DFT results

GaAl3N3As (space group Cm) | DFT-LDA | mean atomic volume 13 A^3/atom
trigonal Hf6N2O (space group P-31m, #162) | GGA-PBEsol (remark: without LO-TO splitting) | ω_max(Γ) 532 cm⁻¹
tetragonal Ti4Al3Ag (space group I4/mmm, #139) | GGA-PBEsol | polycrystalline P-wave velocity 6.392 km/s | aggregate shear-wave velocity V_S 3.460 km/s | Debye temperature (elastic) 457.2 K
trigonal V2SiMoC4 (space group P3m1, #156), (0001) plane strained biaxially by -1% | r2SCAN meta-GGA | strain component in the direction normal to (0001) 0.929 %
ScInAlN3 (space group P3m1), at 8 GPa | GGA-PBEsol | mean atomic volume 10 A^3/atom
YAuSe2 (space group C2/m) | HSE06 hybrid DFT | lowest optical phonon frequency at Γ (imaginary shown as negative) 55.10 cm⁻¹
rhombohedral InGa3AlN5 (space group R3m, #160), (0001) plane strained biaxially by +0.8% | HSE06 hybrid DFT | calculated minimum direct band gap 1.969 eV | energy relative to the unstrained structure 1.939 meV/atom | direction-averaged in-plane stress σ_ip (positive for tension) 3.209 GPa
trigonal BaTa2O6 (space group P-31m, #162), (0001) plane strained biaxially by -0.8% | BLYP | energy relative to the unstrained structure 1.722 meV/atom | direction-averaged in-plane stress σ_ip (positive for tension) -2.111 GPa
tetragonal Sr2GeSiN4 (space group I-4, #82) | AFQMC | cohesive energy per atom 4.949 eV per atom
rhombohedral BaCaCuGe (space group R3m, #160) | SOGGA11 | mean atomic volume 37 A^3/atom
tetragonal Pb2GeS2Se (space group I4/mmm, #139) | PET-MAD-S 1.6 (machine-learned potential) | C44 12.19 GPa | polycrystalline Poisson's ratio ν (Hill average) 0.299 | polycrystalline P-wave velocity 3.632 km/s | aggregate shear-wave velocity V_S 1.944 km/s | Debye temperature (elastic) 219.7 K
Hf2PdSi2 (space group Immm), at 4.5 GPa | HSE06 hybrid DFT | density of states within about 0.2 eV of the Fermi energy 0.391 states/eV per atom
tetragonal TaRhNi2 (space group P4/mmm, #123) | PBEsol+DMFT | maximum dynamically screened moment of a d shell in the paramagnetic state 0.037 μB | instantaneous d-shell moment (maximum over sites) 1.212 μB | m*/m_band 1.117
monoclinic BeMgCd2Te3Se (space group Cm, #8) | r2SCAN meta-GGA | crystal density 5.040 g cm⁻³ | avg. NN distance r_NN 2.511 angstrom | length of lattice vector a 8.745 angstrom | length of lattice vector b 8.798 angstrom | lattice parameter c 6.165 angstrom | β angle of the conventional unit cell 90.70 degrees
tetragonal AuPd4 (space group I4/mmm, #139) | GGA-PBEsol (remark: without LO-TO splitting) | ω_max(Γ) 201 cm⁻¹
tetragonal In4P2AsSb (space group I-4, #82) | PET-OMAD-S (machine-learned potential) (remark: without LO-TO splitting) | ω_max(Γ) 311 cm⁻¹
rhombohedral Sr2BiI (space group R-3m, #166) | AFQMC | cohesive energy per atom 3.278 eV per atom
hexagonal ZnTe (space group P6_422, #181), (11-20) plane strained biaxially by +1.2% | GGA-PBEsol | mean atomic volume 26 A^3/atom; vs expt.: unstrained ZnTe (F-43m): volume 28.22 Å³/atom (diffraction)
Cd2Zn3Te5 (space group I-4m2) | PET-OMat-S (machine-learned potential) (remark: without LO-TO splitting) | ω_max(Γ) 183 cm⁻¹
trigonal Mg2SiO4 (space group P-3m1, #164), uniaxial strain ∥ [11-20]: +3.6% | r2SCAN meta-GGA | ε(0) 9; vs expt.: unstrained Mg2SiO4 (Pnma): static permittivity 6 (ceramic, at 1 MHz, bulk density 2.8 g/cm3)
orthorhombic HfSi3O8 (space group Immm, #71) | GGA-PBEsol | Debye temperature (elastic) 790.9 K
orthorhombic ordered Zr0.5Ti0.5Si2 (space group Amm2, #38) | TM | density of states within about 0.2 eV of the Fermi energy 0.226 states/eV per atom
Cu2GeS3 (space group Imm2) | HSE06 hybrid DFT (remark: doubtful) | calculated bandgap energy 0.7 eV; vs expt.: Cu2GeS3 (Cc): band gap 1.59 eV (exciton photoluminescence)
hexagonal ordered GaTe0.5S0.5 (space group P6_3mc, #186), pressurized to 2 GPa | rVV10 | lowest optical phonon frequency at Γ (imaginary shown as negative) 22.85 cm⁻¹
tetragonal MoTi4C5 (space group I4/m, #87) | r2SCAN meta-GGA | phonon-limited basal-plane resistivity at 300 K 36.41 μΩ·cm | ρ_c (phonon-limited, 300 K) 55.80 μΩ·cm | λ 0.739 | mean free path of electrons at 300 K 4.220 nm
rhombohedral La2Ge2Se (space group R-3m, #166), [0001], [11-20] shear strain component = +0.75% | DFT-LDA | calculated bandgap energy 0.0 eV
ZrMoS4 (space group Cm) | rVV10 | density of states within about 0.2 eV of the Fermi energy 0.636 states/eV per atom | modulus of rigidity (Hill average) 24.07 GPa | VRH-averaged elastic modulus E 62.17 GPa | polycrystalline Poisson's ratio ν (Hill average) 0.291
tetragonal KNa2VO4 (space group I-42m, #121), pressurized to 2.5 GPa | r2SCAN meta-GGA | mean atomic volume 14 A^3/atom
rhombohedral KB2NbO6 (space group R-3, #148) | N12 | ε(0) 13
monoclinic Na2HgSiS3Te (space group Cm, #8) | DD-RSH-CAM | calculated bandgap energy 2.2 eV
rhombohedral Nb2WC2 (space group R3m, #160) | PBEsol+DMFT | maximum dynamically screened moment of a d shell in the paramagnetic state 0.051 μB | instantaneous d-shell moment (maximum over sites) 1.678 μB | m*/m_band 1.042
monoclinic ZrTe2S6 (space group C2/m, #12), (001) plane strained biaxially by -3% | rVV10 | mean atomic volume 24 A^3/atom